Task: estimate the PET-OMAD-S (machine-learned potential) result for wolframite-type GaTaO4 [P2/c].
Answer: lowest optical phonon at the zone centre (negative if imaginary) 116.0 cm⁻¹

Q: What does SCAN give for CaMnF6 [P312] (remark: doubtful)?
A: The hole mass (harmonic mean over directions) is 4.386 m_e.

Task: estimate the MS0 result for LiBSe2 [I-42d] (-1.5% uniaxial strain along [001]).
Answer: mean electron effective mass 0.41 electron masses

Task: estimate the HSE result for Ag2SbInTe4 [C2].
Answer: formation energy -0.19 eV per atom

Q: What does HSE give for tetragonal Sr4PBiS [I4mm] (at p = 1 GPa)?
A: The calculated smallest direct gap is 1.129 eV.

Task: estimate the MS-B86bl result for trigonal Nb3CoNi2Si3 [P3m1] (remark: doubtful: it includes the strain energy of another functional's geometry).
Answer: formation energy -0.12 eV per atom

As measured, C10H8Br2Fe (P21) at ambient pressure has a highest zone-centre phonon of 3110 cm⁻¹ (powder, 295 K, FTIR in KBr pellet).
Q: What does r2SCAN+D3(BJ) give for monoclinic C10H8Br2Fe [P21] (at p = 4 GPa) (remark: without LO-TO splitting)?
A: The highest zone-center phonon frequency is 3290 cm⁻¹.

Task: estimate the r²SCAN result for tetragonal CaV2In4 [I4/mmm] (remark: not the ground state).
Answer: formation energy -0.15 eV per atom

When SO2 (Aea2) is measured, a = 6.07, b = 5.94, c = 6.14 Å (143 K, diffraction, on the paper's own axes). When SO2 (phase not stated) at ambient pressure is measured, the density is 1.928 g/cm³ (82 K).
Q: What does HSE06+D3 give for SO2 [Aea2] (at 2 GPa)?
A: The lattice constant a is 5.803 Å, the lattice constant b is 5.673 Å, the lattice constant c is 5.843 Å, the density is 2.212 g/cm³, the mean distance to the nearest neighbour is 1.423 Å and the shortest distance from S to its first shell of neighbours is 1.423 Å.

Q: What does AFQMC give for hexagonal RbZnP [P-6m2]?
A: The cohesive energy is 2.436 eV/atom.

Q: What does HSE give for trigonal Ni2PdIn2 [P3m1]?
A: The formation energy is -0.26 eV per atom.

Q: What does Stillinger-Weber (force field) give for rhombohedral CdS (cadmium monosulfide) [R3m] (+1.5% strain applied along the [1-100] axis)?
A: The energy relative to the unstrained cell is 1.779 meV/atom and the uniaxial stress, positive in tension is 1.539 GPa.

Q: What does DFT-LDA give for trigonal Co2AlSn2 [P-3m1]?
A: The formation energy is -0.30 eV per atom.

Q: What does r²SCAN give for tetragonal Ba2CoAgN [P4/mmm]?
A: The elastic constant C33 is 230.1 GPa, the elastic constant C44 is 19.26 GPa, the Poisson's ratio (Hill average) is 0.286, the longitudinal speed of sound in a polycrystal is 3.977 km/s, the transverse speed of sound in a polycrystal is 2.177 km/s and the elastic Debye temperature is 251.5 K.

Task: estimate the HISS result for hexagonal TaZrSe2 [P63/mmc].
Answer: elastic constant C33 330.8 GPa, elastic constant C44 4.38 GPa and Poisson's ratio (Hill average) 0.362

Task: estimate the GW (G0W0@HSE06) result for tetragonal CI4 (tetraiodomethane) [I-42m].
Answer: calculated band gap 3.46 eV

Experiment gives BaSiF6 (R-3m) a volume of 13.08 Å³/atom (diffraction).
Q: What does HSE give for cubic BaSiF6 (barium fluosilicate) [Fm-3m]?
A: The volume is 19.7 Å³ per atom.

Task: estimate the GGA-PBEsol result for Ag2MnTeO6 [R3].
Answer: onset of strong absorption (10 per μm) 1.569 eV, reflectance at 589 nm 33.61 %, refractive index at 589 nm 2.932, extinction coefficient at 589 nm 1.485, refractive index at 193 nm 1.786 and extinction coefficient at 193 nm 0.930

Task: estimate the WC result for rhombohedral CaYB2O6 [R-3] (remark: doubtful: it includes the strain energy of another functional's geometry).
Answer: formation energy -2.78 eV per atom

Task: estimate the HSE result for orthorhombic Al6N3P2As [Pmm2].
Answer: density of states within about 0.4 eV of the Fermi level 0.107 states/eV per atom

Q: What does r²SCAN give for TaCoNi2Al4 [P4/mmm]?
A: The density is 7.394 g/cm³, the mean distance to the nearest neighbour is 2.531 Å, the lattice constant a is 3.962 Å, the lattice constant c is 6.654 Å and the mean distance from the Ta site to its 12 nearest neighbours is 2.741 Å.

As measured, unstrained In2Ge2O7 (C2/m) has a band gap of 4.43 eV.
Task: estimate the HSE result for cubic indium digermanate (-0.75% (111) biaxial strain).
Answer: calculated band gap 3.24 eV

Task: estimate the r²SCAN result for rhombohedral SrPdBr6 [R-3].
Answer: elastic constant C13 18.77 GPa, elastic constant C33 41.26 GPa, elastic constant C44 11.67 GPa, Poisson's ratio (Hill average) 0.338, longitudinal speed of sound in a polycrystal 2.817 km/s and transverse speed of sound in a polycrystal 1.395 km/s

Task: estimate the rev-vdW-DF2 result for rhombohedral S [R-3].
Answer: hole mass (harmonic mean over directions) 2.178 m_e